DFT results

| formula | symmetry | functional | remark | result | observed |
|---|---|---|---|---|---|
| RuP₂O₇ | P2₁ | DFT-r2SCAN | - | volume 12.8 Å³/atom | - |
| Na₆Si₂O₇ | P-1 | DFT-r2SCAN | - | volume 12.4 Å³/atom | - |
| Sr3TiIrO7 | I4mm | DFT-r2SCAN | the magnetic order is undecided | net magnetic moment 0.08 μB/atom | - |
| Tl2MnO4 | C2/m | r²SCAN+rVV10 | - | net magnetic moment 0.14 μB/atom | - |
| Hg₂TeI₂ | P2₁ | DFT-HSE06 | - | formation energy -0.37 eV/atom | - |
| LiSrSb | P6₃/mmc | LAK | - | net magnetic moment 0.00 μB/atom | - |
| Hf₅CoIn₃ | P6₃/mcm | DFT-r2SCAN | - | largest atomic moment 1.00 μB; magnetisation 0.06 T; size of the spin polarisation at Fermi level 8 %; lead of parallel spins over the best other order 1 meV per magnetic atom | - |
| TlMnRhSe₃ | Cmcm | DFT-r2SCAN | - | formation energy -0.58 eV/atom | - |
| Cs2UO4 | I4/mmm | DFT-r2SCAN | - | density 6.49 g/cm³; energy above competing phases -107 meV/atom; cohesive energy 5.44 eV/atom | density 6.57 g/cm³ (ceramic, 298 K, theoretical density from X-ray lattice parameters, hot-pressed sample, powder XRD) |
| KTlAu₂I₄ | I422 | r²SCAN+rVV10 | - | density 6.44 g/cm³; energy above competing phases 52 meV/atom; cohesive energy 2.67 eV/atom | - |
| La₈Ru₄I₃ | R-3m | r²SCAN+rVV10 | - | density 6.37 g/cm³; energy above competing phases 55 meV/atom; cohesive energy 5.03 eV/atom; states at Fermi level 0.50 per eV per atom | - |
| TlBiCd₃Te₅ | R3m | r²SCAN+rVV10 | - | bulk modulus 38 GPa | - |
| W₄CoNiB₄ | Pmmm | DFT-r2SCAN | - | formation energy -0.44 eV/atom | - |
| KFe7O11 | R-3m | r²SCAN+U | - | formation energy -1.71 eV/atom | - |
| Co₂TiCl₇ | P2/c | r²SCAN+U+rVV10 | the magnetic order is undecided | largest atomic moment 2.67 μB; magnetisation 0.14 T | - |
| PaV₂O₆ | P-31m | DFT-r2SCAN | - | volume 11.6 Å³/atom | - |
| Sc4CSb2 | I4/mmm | DFT-r2SCAN | - | largest atomic moment 0.18 μB; magnetisation 0.10 T; size of the spin polarisation at Fermi level 30 %; lead of parallel spins over the best other order 3 meV per magnetic atom | - |
| imiterite (Ag₂HgS₂) | P2₁/c | DFT-HSE06 | - | calculated least direct gap 1.45 eV | - |
| Nb₄BC₄ | P3m1 | DFT-r2SCAN | - | net magnetic moment 0.00 μB/atom | - |
| Ta₂NbN₃ | P-62m | DFT-r2SCAN | - | density 12.73 g/cm³; energy above competing phases 12 meV/atom; cohesive energy 7.46 eV/atom; states at Fermi level 0.03 per eV per atom | - |
| Cs₂LiP | Cmcm | DFT-r2SCAN | - | density 3.56 g/cm³; energy above competing phases -7 meV/atom; cohesive energy 2.07 eV/atom | - |
| LuAlO₃ | Imma | DD-r²SCANH with spin-orbit coupling | - | excess of the least direct gap over the band gap by DD-r2SCANH 0.00 eV | - |
| monoclinic Cu₂SiS₃ | - | r²SCAN+rVV10 | - | calculated band gap 1.65 eV | band gap 2.56 eV (powder) |
| La4Ag4O9 | Cm | DFT-r2SCAN | - | calculated band gap 0.69 eV | - |